DFT results

Task: estimate the DFT (PBE) result for NbP in No. 225.
Answer: mean density of states in a window of roughly ±0.2 eV centred on EF 0.731 states/eV per atom and avg. Fermi velocity vF 6.781 10⁵ m/s

Task: estimate the DFT (PBE) result for Al2PN in No. 115 (constrained to the Ga2PN lattice) (remark: doubtful: differences from other cells or methods may come from unequal k-meshes, smearings or other settings).
Answer: C44 84.05 GPa

Q: What does vdW-DF-cx give for delta′-NbN (at a pressure of 10 GPa)?
A: The V/N is 10.3 Å³ per atom.
Experiment gives NbN (P63/mmc) at ambient pressure a volume of 10.55 Å³/atom (diffraction).

Q: What does DFT (PBEsol) give for Ru2PbBaO6 in No. 121?
A: The V/N is 12.4 Å³ per atom.

Q: What does DFT (PBEsol) give for FeOF in No. 31 (biaxially strained by -3.6% in the (001) plane, cell otherwise fixed)?
A: The magnetic moment per atom is 0.00 Bohr magnetons per atom.

Q: What does DFT (PBE) give for WMoInCsO8 in No. 156?
A: The V/N is 21.6 Å³ per atom.

Q: What does PBE+D3 give for InGaAl2Sb4 in R3m (remark: doubtful: the gap is so narrow that the bands may be crossed or inverted)?
A: The theoretical minimum direct band gap is 0.042 eV.

Q: What does SevenNet-0 (machine-learned potential) give for CdY2Se4 in No. 156 (at a pressure of 0.5 GPa)?
A: The V/N is 34.1 Å³ per atom.

Q: What does WC give for CoRu in No. 166 (strained +5.4% in shear between [11-20] and [1-100]) (remark: not the ground state)?
A: The magnetic moment per atom is 0.41 Bohr magnetons per atom.

Q: What does DFT (PBE) give for Ti3Co3B in Fd-3m?
A: The theoretical gap between occupied and unoccupied bands at the sampled k-points (may overestimate the band gap, reported as 0 below 0.1 eV) is 0.00 eV.

Q: What does DFT (PBE) give for AlInN2 in No. 122?
A: The V/N is 13.0 Å³ per atom.

Q: What does DFT (PBE) give for NiCoIrSi6 in No. 44?
A: The mean density of states in a window of roughly ±0.2 eV centred on EF is 0.274 states/eV per atom.

Task: estimate the DFT (LDA) result for LaAlSi in I41md (+1.2% biaxial strain in the (001) plane).
Answer: unit-cell edge length a 4.295 angstrom, unit-cell edge length c 14.44 angstrom, theoretical density 4.838 g/cm3, average nearest-neighbour interatomic distance 2.684 angstrom, shortest La–X distance (X in the first shell) 3.216 angstrom and longest La–X distance (X = first-shell neighbor) 3.271 angstrom
As measured, unstrained LaAlSi (I41md) has a = 4.306, c = 14.664 Å (single crystal, 150 K, single-crystal X-ray diffraction).

Task: estimate the DFT (LDA) result for InSb-IV in No. 63.
Answer: Debye temperature (elastic) 155.2 K
Experimentally, InSb (zincblende, F-43m) has a Debye temperature of 202.5 K (from elastic constants, referred to 0 K).

Q: What does DFT (PBEsol) give for Al7Ni in No. 187 ((0001) in-plane biaxial strain of +1.5%)?
A: The strain component in the direction normal to (0001) is -0.935 %.

Q: What does DFT (PBEsol) give for GeSn5N8 in No. 216 (+1.5% [001] uniaxial strain) (remark: doubtful: the gap is so narrow that the bands may be inverted)?
A: The hole effective mass (harmonic mean over directions) is 0.753 m_e.